mBEEF run on AgCu3Al6 (P3m1) finished: mean atomic volume = 15.2 Å³/atom
PBEsol run on In2AsP (Cm) finished: mean atomic volume = 26.8 Å³/atom
PBEsol run on TiPt7 (I4/mmm), +0.5% biaxial strain in the (001) plane finished: mean atomic volume = 14.9 Å³/atom
r²SCAN run on BaRhO6I (P312) (remark: doubtful: two programs disagree under PBEsol) finished: mean atomic volume = 15.3 Å³/atom
PET-MAD-S 1.6+D3(BJ) (machine-learned potential) run on Cd2Al2Se3Te2 (P-3m1), -3% biaxial strain in the (0001) plane finished: mean atomic volume = 25.8 Å³/atom
PET-MAD-S 1.6 (machine-learned potential) run on Nb3Ta7 (C2/m) finished: mean atomic volume = 18.2 Å³/atom
PET-OMat-S (machine-learned potential) run on CaRhFeGe2 (I-4m2) finished: mean atomic volume = 17.5 Å³/atom
PBEsol run on FePdMn2N (P4/mmm) finished: mean atomic volume = 11.2 Å³/atom
LDA run on W2RuCo5 (Amm2) finished: mean atomic volume = 11.4 Å³/atom
PBEsol run on Al5NAs2Sb2 (R3m) finished: mean atomic volume = 22.5 Å³/atom
r²SCAN run on IrCo3Ni2 (Amm2) finished: mean atomic volume = 11.4 Å³/atom
r2SCAN+D3(BJ) run on C7H9N (Fdd2), at 1.5 GPa finished: mean atomic volume = 8.1 Å³/atom [experiment: C7H9N (Fdd2) at ambient pressure: volume 9.48 Å³/atom (120 K, diffraction)]
HSE06 run on Rb2PdSSe (C2/m), C2/m order with 100% unlike pairs finished: mean atomic volume = 28.2 Å³/atom
r²SCAN run on TiNb3CN3 (P3m1), -2.4% uniaxial strain along [11-20] finished: mean atomic volume = 10.6 Å³/atom
PET-OMat-S (machine-learned potential) run on CrVZrN3 (P3m1) finished: mean atomic volume = 9.9 Å³/atom
PBEsol run on NiPb4 (P3121) finished: mean atomic volume = 25.2 Å³/atom